Calculated properties

## LaY3Cu4S4Te4 (#1)
PBEsol results
average electron effective mass: 0.40 m0

## Sc3CuZn3Si2 (P31m), In substituting for Si, 1 in 6
PET-MAD-S 1.6 (machine-learned potential) results
substitution energy E_sub: 1.1 eV

## Al6PAs3Sb2 (#6), neutral Sb vacancy (V_Sb) (site 1 of 2), 24-atom supercell, referenced to the pure elements
PET-OMat-S+D3(BJ) (machine-learned potential) results
formation enthalpy: 3.1 eV

## Ag2NiGaF8 (#65)
HSE06 results
D(E) averaged from about 0.4 eV below to about 0.4 eV above EF: 0.113 states/eV per atom
near-EF spin polarization: 100 %
maximum spin magnetic moment on a single atom: 1.745 Bohr magnetons

## Au7CuAl2 (#139), neutral Cu antisite on the Al site (Cu_Al), 30-atom supercell, referenced to the pure elements
r2SCAN+D3(BJ) results
formation enthalpy: 1.2 eV

## gray tin (Sn)
HISS results
calculated bandgap: 0.0 eV
experiment: band gap = 0.0 eV (α, 0 K)

## TlCdF2Cl (#99), neutral Cd vacancy (V_Cd), 30-atom supercell, referenced to the pure elements
r2SCAN+rVV10 results
formation enthalpy: 4.1 eV

## Ba2AgZn3In4 (#21)
r2SCAN results
D(E) averaged from about 0.4 eV below to about 0.4 eV above EF: 0.501 states/eV per atom

## Nb2MnSi2 (#127), Si-site Sb (Sb_Si), 1/12 substitution
PBEsol results
remark: not the ground state
D(E) averaged from about 0.4 eV below to about 0.4 eV above EF: 0.613 states/eV per atom
near-EF spin polarization: -8.82 %
total spin moment ms of the cell: 13.03 Bohr magnetons
maximum spin magnetic moment on a single atom: 2.294 Bohr magnetons

## AuCuF6 (#148), Au-site Zn (Zn_Au), 1/4 substitution
PBEsol results
calculated HOMO-LUMO energy gap ΔEHL: 0.000 eV

## KHfO3 (#12)
HSE06 results
mean separation ⟨d⟩ between hafnium and its 6 closest neighbors: 2.104 Å

## CaPb3Cu4As4F4 (#107)
r2SCAN results
enthalpy of formation: -1.2 eV/atom

## FeIr2 (C2/m)
HSE06 results
remark: not the ground state; doubtful: it includes the strain energy of another functional's geometry
enthalpy of formation: -0.1 eV/atom

## Ti2Mo3Si4 (P21/c)
PBEsol results
enthalpy of formation: -0.6 eV/atom

## MgBeZn2Te4 (#6)
vdW-DF2 results
compression modulus: 37 GPa

## YbNiGa(001) surface (#62), 3.7 Å thick layer
PBEsol results
surface energy σ: 1.3 J/m²

## La2Sb(001) surface (#62), 5.2 Å thick layer
HSE12 results
D(E) averaged from about 0.2 eV below to about 0.2 eV above EF: 1.333 states/eV per atom

## CsK2Sb(110) surface (#225), 12.1 Å thick layer
HSEsol results
ionization energy: 2.7 eV
experiment: CsK2Sb (Fm-3m): ionisation energy = 1.9 eV (film, photoemission threshold)

## HfSeTe (P-3m1), sheet, 1 layer
r2SCAN+D3(BJ) results
cleaving energy: 0.3 J/m²

## Pb8S5Se3 (#1), Pb-site Sb (Sb_Pb) (site 3 of 8), 1/16 substitution
LDA results
calculated HOMO-LUMO energy gap ΔEHL: 0.000 eV

## In2Al3P3Sb2 (#160), In-site Cd (Cd_In) (next to 1 P and 3 Sb), 1/8 substitution
HSEsol results
calculated HOMO-LUMO energy gap ΔEHL: 0.000 eV

## Co8AlB3 (#89)
OFR2 results
D(E) averaged from about 0.4 eV below to about 0.4 eV above EF: 0.933 states/eV per atom
near-EF spin polarization: -55.41 %
maximum spin magnetic moment on a single atom: 1.204 Bohr magnetons

## Au3Ag(0001) surface (#194), 4.8 Å thick layer
PBEsol results
remark: doubtful
D(E) averaged from about 0.2 eV below to about 0.2 eV above EF: 0.204 states/eV per atom

## HfZrSe3Te (#12), neutral Hf antisite on the Zr site (Hf_Zr) (next to 6 Se), cell size N_atoms = 36
HSE06+D3(BJ) results
calculated widest band gap in the vicinity of the Fermi level: 0.408 eV
calculated HOMO-LUMO energy gap ΔEHL: 0.408 eV

## MnBi2S4 (I41/amd)
DD-r2SCANH results
calculated widest band gap in the vicinity of the Fermi level: 2.089 eV
calculated HOMO-LUMO energy gap ΔEHL: 2.089 eV
maximum spin magnetic moment on a single atom: 4.281 Bohr magnetons

## Mg7Sc7P2Se12 (P1), far pair
r2SCAN results
shortest P–P distance: 5.022 Å

## Ag2CuIn4(110) surface (#12), 12.2 Å thick layer
HSE06 results
remark: doubtful
D(E) averaged from about 0.2 eV below to about 0.2 eV above EF: 0.363 states/eV per atom

## PtIn2 (Fm-3m), Pd substituting for In, 1 in 16
TM results
remark: doubtful
D(E) averaged from about 0.4 eV below to about 0.4 eV above EF: 0.376 states/eV per atom

## P2S7 (#2), S-site Cl (Cl_S) (site 3 of 7), 1/28 substitution
PBEsol+SOC results
total spin moment ms of the cell: 1.009 Bohr magnetons
maximum spin magnetic moment on a single atom: 0.356 Bohr magnetons
maximum magnitude of the site-projected orbital moment: 0.001 Bohr magnetons

## GeP, sheet
HSE06 results
ionization energy: 6.1 eV

## YSc2N3 (#59)
HSE06 results
calculated widest band gap in the vicinity of the Fermi level: 0.963 eV
calculated HOMO-LUMO energy gap ΔEHL: 0.963 eV

## Au7Ag6(10-11) surface (#166), 4.6 Å thick layer
r2SCAN results
remark: doubtful
workfunction: 4.9 eV